[r²SCAN] trigonal CoNi2Si6(0001) slab (P-3m1) (remark: on (0001), O next to Si, H to Ni and Si): H2O dissociated-state energy with the fragments next to each other (r2SCAN meta-GGA) = -0.91 eV
[HSE] LiTlBaMgMoO4(PO4)2 (P-3): calculated band-gap energy = 4.31 eV
[r²SCAN] hexagonal CoIr2(0001) slab (P6_3/mmc), slab: large: r2SCAN-calculated adsorption energy E_ads for H2O = -0.47 eV
[r2SCAN+rVV10] orthorhombic NaAgSnTe2 (Pnma): ΔEf = -0.46 eV atom⁻¹
[HSEsol] LuZn8Co15S32 (R-3m): magnetization M = 0.00 Bohr magnetons per atom
[r²SCAN] orthorhombic YNi4Zn (Cmmm): modulus of rigidity (G) = 68 GPa, Young's modulus = 178 GPa
[r²SCAN] tetragonal NaV11S2 (P4/mmm): maximum magnetic moment on an individual atom = 0.96 μB, saturation magnetic polarisation Js = 0.00 T, modulus of the electron spin polarization P(EF) = 0.00 %
[r2SCAN+rVV10] tetragonal LiAl2AsS2(001) slab (I-4m2): ionization potential = 4.04 eV
[r²SCAN] β-Bi2O3(001) slab: specific surface energy = 0.39 J/m^2
[HSE] tetragonal AgCuAl2Te4 (I-4): calculated band-gap energy = 2.13 eV
[r²SCAN] monoclinic Sr2LaV2O7(001) slab (P2_1/m): ΔE_H* (r2SCAN) = 0.18 eV
[r2SCAN+rVV10] triclinic ordered Sn0.1Ge0.9 (P-1): ΔEf = 0.02 eV atom⁻¹
[HSEsol] Cs12TiSn3Te12 (P1): ΔEf = -1.02 eV atom⁻¹
[HSE] hexagonal Ca5V3O13 (P-6): calculated band-gap energy = 4.00 eV
[HSE] orthorhombic KGa3O5 (Pna2_1): calculated band-gap energy = 4.07 eV
[r²SCAN] cubic Lu2S3 (Ia-3): calculated band-gap energy = 2.61 eV; vs measured: Lu2S3 (R-3c): band gap = 3.2 eV
[r²SCAN] monoclinic BiMgO(PO4) (P2_1/c), (010) face: specific surface energy = 0.88 J/m^2
[HSE] monoclinic Sr2CaWO6 (P2_1/c): magnetization M = 0.00 Bohr magnetons per atom
[r²SCAN] orthorhombic Li3Ti3V5Co8Si8 (Pmm2): K0 = 187 GPa
[r²SCAN] orthorhombic MoSi2CN3 (Pnma): modulus of rigidity (G) = 72 GPa, Young's modulus = 175 GPa
[r2SCAN, with faces that a learned potential relaxed and DFT didn't] tetragonal ScZr2As (P4_2/n): energy of formation of a 5 nm nanocrystal based on surface slabs optimised with an ML potential instead of DFT = -0.562 eV atom⁻¹
[r²SCAN] hexagonal Re5CN (P-6m2): magnetization M = 0.00 Bohr magnetons per atom
[r²SCAN] tetragonal Cu3AsTe4 (I-42m), slab: large: ΔE_H* (r2SCAN) = -0.02 eV
[RPA, on RPBE's structures] CoRuAlSi (Pmma), (100) surface, sites: 1: hydrogen adsorption energy in the random phase approximation = -0.36 eV
[r2SCAN+U] monoclinic BaLaNiPaO6 (Pc), neutral oxygen vacancy: change in total cell magnetization due to one vacancy = 0.00 μB
[r2SCAN+rVV10] tetragonal La4YAu2Bi (I4/mcm): cell volume per atom = 30.1 Å³/atom
[learned potential, on a structure that it relaxed and DFT didn't] thiospinel CuIr2S4 (Fd-3m), (100) surface: E_ads(H) from an ML potential on its own relaxed geometry without DFT relaxation = -0.44 eV, E_ads(S) from an ML potential on its own relaxed geometry without DFT relaxation = 0.02 eV, CO adsorption energy from a machine learning potential (structure relaxed with that potential, not DFT) = -1.62 eV
[r²SCAN] orthorhombic CaCoB2 (Pnma): ΔEf = -0.21 eV atom⁻¹
[r2SCAN+rVV10] monoclinic TlSi3P2 (C2/m): ΔEf = -0.09 eV atom⁻¹
[r2SCAN+rVV10] trigonal In3TiSe3S2 (P-3): magnetization M = 0.00 Bohr magnetons per atom
[r²SCAN] orthorhombic FeRuGa6(111) slab (Cmmm), spin-restricted (remark: may be polar): specific surface energy = 1.59 J/m^2
[r²SCAN] triclinic MgRu4Os2Al2Si7 (P-1): ΔEf = -0.61 eV atom⁻¹